Simulation summary

According to PET-MAD-S 1.6 (machine-learned potential), In₄NP₂As (R3m) has a c44 of 27.02 GPa, a Poisson's ratio from the Hill-averaged bulk and shear moduli of 0.310, an estimated Vickers hardness (empirical correlation) of 4.649 GPa, a longitudinal acoustic velocity (polycrystalline average) of 4.566 km s⁻¹, a vt (polycrystal) of 2.395 km s⁻¹ and a Debye temperature from elastic constants of 278.1 K. According to rSCAN, CaHf2Ir2 (I4/mmm) (on the lattice of CaNb2Ir2) has an electronic DOS in a window of about ±0.2 eV centered on the Fermi energy of 0.659 states/eV per atom. At the r2SCAN meta-GGA level, ordered Sc₀.₈Al₀.₂N (Immm) shows a hole effective mass (harmonic mean over directions) of 0.383 m_0. According to DFT-LDA, Pb₂CaS₃ (P3̄m1) has a B0 of 66 GPa. According to HSEsol, Be2SnPbSb4 (I-4) has an electronic DOS in a window of about ±0.4 eV centered on the Fermi energy of 0.051 states/eV per atom and a ΔH_mix relative to BeSnSb₂ (I4̄2d) and BePbSb₂ (I4̄2d) of 0.934 meV atom⁻¹. According to AM05, Sn₂Bi₂S₅ (Cm) has a heat of formation of -0.33 eV atom⁻¹. At the rVV10 level, HfNb₃S₈ (C2/m) shows a B0 of 45 GPa. At the r2SCAN meta-GGA level, PbTa2O6 (P4/mmm) (+1.5% uniaxial strain along [001]) shows a lowest zone-center optical phonon frequency (negative if imaginary) of -55.58 cm-1, a mean high-frequency relative permittivity of 5.489, a n_avg (long-wavelength limit, mean over directions) of 2.343 and a signed birefringence (nε − nω) of -0.074. According to r2SCAN meta-GGA, PtAu₂Cu (Cmmm) has a ρ of 17.37 g/cm3, a mean nearest-neighbour (NN) spacing of 2.777 Å, a lattice parameter a of 5.613 Å, a unit cell dimension b of 7.581 Å, a c-axis length of 2.932 Å and a mean bond length between the Au site and its 12 nearest neighbours of 2.808 Å. At the HSE06 hybrid DFT level, Zr₂TaVN₄ (P3m1) shows a calculated band gap of 0.00 eV. According to vdW-DF3-opt2, strontium peroxide (SrO₂) (Immm) (external pressure of 2.5 GPa) has a cell volume per atom of 14.7 Å3/atom. As measured, SrO2 (I4/mmm) at ambient pressure has a volume of 13.76 Å³/atom (diffraction). According to HISS, ordered MgHf₀.₅Ti₀.₅O₃ (R3) (+1.5% strain along [0001], no Poisson relaxation) has a calculated band gap of 6.15 eV. At the SevenNet-0 (machine-learned potential) level, Bi2O2Te (I4/mmm) shows a heat of formation of -0.95 eV atom⁻¹. According to DFT (PBEsol), ZrTiHfN3 (Imm2) (on the lattice of ZrTiNbN3) has a λep of 0.707 and an electronic mean free path ℓ at 300 K of 4.691 nm. At the HSE06 hybrid DFT level, CsZnAs (C2/m) (external pressure of 2 GPa) shows a calculated band gap of 1.86 eV. At the vdW-DF-cx level, CuScCl₄ (I4̄) shows a calculated Eg (direct) of 2.567 eV.